Computed values

According to GGA-PBEsol, HfZr₂CN₂ [P3̄m1] (at the lattice parameters of HfNb₂CN₂) has a density of electronic states g(E) within roughly 0.2 eV on either side of the Fermi level of 0.264 states/eV per atom, a ħω_p (directional average) of 7.447 eV, an ωp (basal plane) of 7.585 eV, a ħω_p,c of 7.161 eV, a ρ × λ (directional average) of 8.473 10⁻¹⁶ Ω m² and a ρλ perpendicular to the c-axis of 8.184 10⁻¹⁶ Ω m². At the DFT-LDA level, Ag shows a density of electronic states g(E) within roughly 0.2 eV on either side of the Fermi level of 0.263 states/eV per atom and a ⟨vF⟩ of 14.19 10⁵ m/s. At the rev-vdW-DF2 level, TaVSi [P3m1] shows a density of electronic states g(E) within roughly 0.2 eV on either side of the Fermi level of 0.606 states/eV per atom. At the GGA-PBEsol level, diamond-cubic Ge [Fd-3m] (at 0.5 GPa) (remark: doubtful) shows a density of electronic states g(E) within roughly 0.2 eV on either side of the Fermi level of 0.016 states/eV per atom. According to GGA-PBE, AlCu [P4/nmm] has a density of electronic states g(E) within roughly 0.2 eV on either side of the Fermi level of 0.247 states/eV per atom and a ⟨vF⟩ of 9.412 10⁵ m/s. According to DFT-LDA, TiNbN₂ [P6̄m2] (at the lattice parameters of TiMoN₂) has a density of electronic states g(E) within roughly 0.2 eV on either side of the Fermi level of 0.558 states/eV per atom and a ⟨vF⟩ of 2.648 10⁵ m/s. According to GGA-PBEsol, alpha-Sn ((001) biaxial strain, ε = -3%) has a density of electronic states g(E) within roughly 0.2 eV on either side of the Fermi level of 0.068 states/eV per atom, a polycrystalline shear modulus in the Voigt-Reuss-Hill approximation of 22.14 GPa, an E_Hill of 57.70 GPa, a strain energy per atom of 13.55 meV per atom, an average in-plane stress (σxx + σyy)/2 (tensile > 0) of -1.957 GPa and a νH of 0.303. As measured, unstrained Sn (tetragonal, I41/amd) has a shear modulus of 18 GPa (298 K) and a Poisson's ratio of 0.33 (298 K). As measured, unstrained Sn (β, I41/amd) has a Young's modulus of 50 GPa. According to GGA-PBE, L12 Ni₃Ge (remark: doubtful) has a density of electronic states g(E) within roughly 0.2 eV on either side of the Fermi level of 0.499 states/eV per atom. At the GGA-PBEsol level, hexagonal close-packed Os shows a density of electronic states g(E) within roughly 0.2 eV on either side of the Fermi level of 0.575 states/eV per atom, a ⟨vF⟩ of 7.955 10⁵ m/s, a polycrystalline shear modulus in the Voigt-Reuss-Hill approximation of 280.1 GPa, an E_Hill of 694.4 GPa, an elastic modulus C11 of 802.8 GPa and an elastic modulus C12 of 251.6 GPa. In the lab, it shows a shear modulus of 275.2 GPa (single crystal, Hill average of measured single-crystal constants), a Young's modulus of 675.2 GPa (single crystal, Hill average of measured single-crystal constants), a C11 of 749.5 GPa (single crystal, 300 K) and a C12 of 229.9 GPa (single crystal, 300 K). According to RPBE, RuMo [R3̄m] has a density of electronic states g(E) within roughly 0.2 eV on either side of the Fermi level of 1.063 states/eV per atom and a ⟨vF⟩ of 5.394 10⁵ m/s. At the DFT-LDA level, TiGeSb [P4/nmm] shows a density of electronic states g(E) within roughly 0.2 eV on either side of the Fermi level of 0.429 states/eV per atom. At the WC level, rock-salt LuS [Fm-3m] shows a density of electronic states g(E) within roughly 0.2 eV on either side of the Fermi level of 0.398 states/eV per atom and a ⟨vF⟩ of 9.830 10⁵ m/s. At the r²SCAN level, hcp Lu shows a density of electronic states g(E) within roughly 0.2 eV on either side of the Fermi level of 1.662 states/eV per atom and a ⟨vF⟩ of 3.009 10⁵ m/s. According to WC, Li₂AgAl [F4̄3m] (at the lattice parameters of Li₂AgIn) has a density of electronic states g(E) within roughly 0.2 eV on either side of the Fermi level of 0.349 states/eV per atom and a ⟨vF⟩ of 9.600 10⁵ m/s. At the r²SCAN+rVV10 level, NiAl₃ [R3̄m] shows a density of electronic states g(E) within roughly 0.2 eV on either side of the Fermi level of 0.285 states/eV per atom and a ⟨vF⟩ of 7.032 10⁵ m/s. At the GGA-PBE level, MoSi2-type AlAu₂ [I4/mmm] shows a density of electronic states g(E) within roughly 0.2 eV on either side of the Fermi level of 0.236 states/eV per atom and a ⟨vF⟩ of 11.65 10⁵ m/s.